Calculated properties

We ran HSE06 on CaEuF4 [I4_1/amd, #141] and found that its calculated min. direct gap is 2.70 eV.
We ran a test of r2SCAN's magnetic order (no splitting calculated) on NaMnH3 [Pm-3m, #221] and found that its mean AM spin splitting at the HSE06 level is 0.000 eV.
We ran r2SCAN on ScTi2Se4 [C2/m, #12] and found that its formation energy from the elements is -1.5 eV atom⁻¹.
When TlLaO2Cl2 [P4mm] is calculated with HSE06, the calculated min. direct gap is 1.60 eV.
When BaScF5 [P4/nmm, #129] is calculated with r2SCAN+rVV10, the net magnetic moment μ is 0.0 Bohr magnetons per atom.
We ran r2SCAN on NiPdSi [P4/nmm, #129] (non-spin-polarized) and found that its shear modulus is 76 GPa and its Young's modulus of elasticity is 204 GPa.
When Mn2VF6 [P-31m] is calculated with r2SCAN, the ρ is 4.09 g/cm³ and the energy of cohesion is 4.73 eV atom⁻¹.
We ran PBE on double perovskite Y2NiMnO6 and found that its largest local moment is 2.39 Bohr magnetons, its saturation magnetic polarisation J_s is 0.00 T and its energy gain of the FM state over the most stable alternative spin configuration is -15 meV per magnetic atom. In the lab, it shows an ordered moment of 3.12 μB (for Mn, 10 K, neutron powder diffraction) and a saturation moment per atom of 0.497 μB (polycrystal, 5 K, magnetization up to 5 T).
When crednerite CuMnO2 is calculated with r2SCAN+rVV10, the ρ is 5.53 g/cm³, the formation energy ΔE_cp relative to the most competing phases is 7 meV/atom and the energy of cohesion is 4.87 eV atom⁻¹. In the lab, CuMnO2 (C2/m) shows a density of 5.3 g/cm³ (crednerite).
When chalcopyrite ZnSiP2 [I-42d, #122] is calculated with GW (G0W0 from r2SCAN), the calculated band gap is 2.1 eV. As measured, ZnSiP2 (I-42d) has a band gap of 2.1 eV (chalcopyrite).
When CuPd2Cl6 [P-1, #2] is calculated with r2SCAN+rVV10, the calculated band gap is 0.6 eV.
When CuMnVO4 [Cmcm] is calculated with r2SCAN, the largest local moment is 4.10 Bohr magnetons, the saturation magnetic polarisation J_s is 0.00 T and the energy gain of the FM state over the most stable alternative spin configuration is -15 meV per magnetic atom.
When LiNiF4 [I4_1md, #109] is calculated with a test of r2SCAN+U's magnetic order (no splitting calculated), the mean AM spin splitting at the HSE06 level is 0.000 eV.
We ran r2SCAN on Ba2BeAs2 [Pnnm, #58] and found that its ρ is 4.35 g/cm³, its formation energy ΔE_cp relative to the most competing phases is 50 meV/atom and its energy of cohesion is 3.77 eV atom⁻¹.
When AgCr3O8 [C2/m, #12] is calculated with r2SCAN+U, the largest local moment is 2.32 Bohr magnetons, the saturation magnetic polarisation J_s is 0.00 T and the energy gain of the FM state over the most stable alternative spin configuration is -4 meV per magnetic atom.
When LiRuBrF5 [P4/n, #85] is calculated with r2SCAN+rVV10, the formation energy from the elements is -2.1 eV atom⁻¹.